DFT results

r²SCAN gives CdHg2Te4Zn [No. 25] an electron effective mass of 0.03 m_e.
PBE predicts that GeSi5C6 [P3m1] (on the lattice of SnSi5C6) has a hole mass (harmonic mean over directions) of 0.519 m_e.
r²SCAN predicts that CdPbS2 [No. 160] (remark: doubtful: it includes the strain energy of another functional's geometry) has a formation energy of -0.61 eV/atom.
PBEsol predicts that Ga2InN3 [No. 119] has an elastic Debye temperature of 508.3 K.
PBE+D3(BJ) gives NbWMo2Se8 [Imm2] (+1.5% biaxial strain in the (010) plane, other dimensions held) a mean distance to the nearest neighbour of 2.548 Å, a shortest distance from Se to its first shell of neighbours of 2.539 Å and a longest distance from Se to its first shell of neighbours of 2.597 Å.
In experiments on AsCa3N (Pnma), a = 6.711, b = 9.52, c = 6.716 Å (diffraction, on the paper's own axes). PBEsol gives orthorhombic AsCa3N a lattice constant a of 6.655 Å, a lattice constant b of 9.451 Å, a lattice constant c of 6.657 Å, a density of 3.318 g/cm³ and a mean distance to the nearest neighbour of 2.511 Å.
rev-vdW-DF2 gives C3GeSi3Sn [No. 156] a volume of 14.2 Å³/atom.
PBE predicts that NiAs-type MoN (under uniaxial strain of +4.5% in the [11-20] direction, other dimensions fixed) has a density of states within about 0.2 eV of the Fermi level of 0.498 states/eV per atom, a mean Fermi velocity of 6.512 10⁵ m/s, an energy relative to the unstrained cell of 32.56 meV/atom and a uniaxial stress, positive in tension of 21.81 GPa.
r²SCAN+rVV10 gives B2CoFe2Ni [No. 42] a density of states within about 0.2 eV of the Fermi level of 0.560 states/eV per atom, a spin polarisation near the Fermi level of -56.93 % and a largest spin moment on one atom of 2.411 μB.
In the lab, unstrained HgS (hexagonal, P3121) shows a band gap of 2.0 eV (300 K). GW (G₀W₀@PBE) gives α-HgS (-2.25% (10-10) biaxial strain) a theoretical band gap of 1.81 eV.
SCAN predicts that CN2Nb2Ta [No. 12] (8 GPa) has a density of states within about 0.4 eV of the Fermi level of 0.398 states/eV per atom.
r²SCAN+D3(BJ) gives zinc blende GaN (remark: doubtful: it includes the strain energy of another functional's geometry) an energy relative to the P63mc structure of -273.7 meV/atom.